compound	symmetry	system	functional	remark	result	observed
ordered Si0.125Ge0.875	Amm2	Ga(Ge) (site 4 of 5), 1 in 28	r2SCAN	-	a-axis lattice constant 4.002 Å; lattice parameter b 9.760 Å; cell length c 9.718 Å; average distance from the dopant site to its 4 nearest neighbors 2.446 Å; relative change in volume per atom -0.060 %	-
TiWMoNi	F-43m	-	EAM (force field)	-	minimum optical phonon frequency ω_min at the Γ point (imaginary modes negative) 179.8 cm^-1	-
perovskite CsCdF3	-	V(Cd)^{0}, 40-atom cell	PBEsol	doubtful: the moment doesn't fit the electron count, so bands are partly filled on this k-mesh	total spin magnetic moment of the cell 0.750 μ_B; maximum local spin moment 0.034 μ_B	-
ordered Sb2Se1.5Te1.5	Pm	freestanding sheet, 1 layer	r2SCAN+D3(BJ)	-	ionization potential (IP) 4.75 eV	-
ScInAl2O6	P-3m1	Cl(O) (site 2 of 3), 1 in 24	r2SCAN	-	substitution energy 6.05 eV	-
InGaS3(010) slab	Cm	5.7 Å film	HSE06@PBE	-	calculated electronic band gap 2.33 eV	bulk InGaS3 (P61): band gap = 2.73 eV (imaging spectroscopic ellipsometry)
La2PtAu(010) slab	Amm2	3.9 Å film	PET-OMat-S (machine-learned potential)	-	surface energy γ 0.76 J m-2	-
FeCoNi	I4mm	(100) surface, 6.1 Å film	r2SCAN	-	calculated electronic band gap 0.00 eV	-
half-Heusler YNiBi	F-43m	(110) surface, 6.8 Å film	PBEsol	-	surface energy γ 1.29 J m-2	-
rocksalt PbTe(110) slab	Fm-3m	9.2 Å film	PBEsol	-	surface energy γ 0.32 J m-2	-
ordered Mg0.75Zn0.25S(11-20) slab	P-6m2	8.4 Å film	PBEsol	-	CBM depth below vacuum 3.49 eV	-
CoNiSi4(11-20) slab	R-3m	5.7 Å film	PBE	-	WF 4.86 eV	-
Cs2O6BrCl(010) slab	Cm	9.6 Å film	HSE06@PBE	-	CBM depth below vacuum 1.75 eV	-
TiGeSi	Fdd2	(100) surface, 4.9 Å film	BLYP	doubtful: it includes the strain energy of another functional's geometry	surface energy γ 0.48 J m-2	-
ordered Rb0.5K0.5H	R-3m	-	PBE	-	Hill shear modulus 9.56 GPa; E_Hill 22.98 GPa; c11 25.08 GPa; c12 6.56 GPa; c13 6.87 GPa	-
CaZn2As2	P-3m1	(11-20) surface, 6.3 Å film	PBE	-	surface energy γ 0.64 J m-2	-
cuprite Cu2O(111) slab	-	7.3 Å film	HSE03	-	calculated electronic band gap 1.69 eV	bulk Cu2O (cuprite, Pn-3m): band gap = 2.2 eV
AlIn3Sb2Bi2	Fmm2	-	PBE+D3(BJ)	-	electronic density of states near the Fermi level (within about 0.4 eV) 0.326 states/eV per atom	-
MgZn3Si4N8	P1	-	PET-OMAD-S (machine-learned potential)	-	Hill shear modulus 111.9 GPa; E_Hill 281.4 GPa; max. Γ phonon freq. (computed cell) 922.7 cm^-1; mixing enthalpy with respect to Pna21 ZnSiN2 and Pna21 MgSiN2 -1.092 meV atom⁻¹; VRH Poisson's ratio 0.257; polycrystalline longitudinal elastic wave velocity v_l 8.766 km/s	-
GaAlO3	R3c	Ge(Ga), 1 in 8	PBE	-	calculated largest energy gap near the Fermi level 2.895 eV; calculated HOMO-LUMO gap 0.000 eV	GaAlO3 (alloy, R-3c): band gap = 6.45 eV (film, XPS energy-loss onset)
CoNi2Si6(100) slab	I4/mmm	3.8 Å film	PBEsol	-	surface energy γ 1.66 J m-2	-
W2MoSi6(001) slab	C222	13.3 Å film	PET-OMat-S (machine-learned potential)	-	surface energy γ 1.64 J m-2	-
ordered MoSe1.5Te0.5	P3m1	Te(i)^{0}, 24-atom cell, from the pure elements	PBE+D3(BJ)	doubtful: the cells may differ in a second way, such as a distortion that only some of them made, so their differences needn't come from the stated change	formation energy E_f 4.51 eV	-
CuCl	-	film with its surfaces parallel to the (110) planes, about 9 Å thick, with Br for the outermost Cl	PBE+D3(BJ)	-	ionization potential (IP) 5.10 eV	-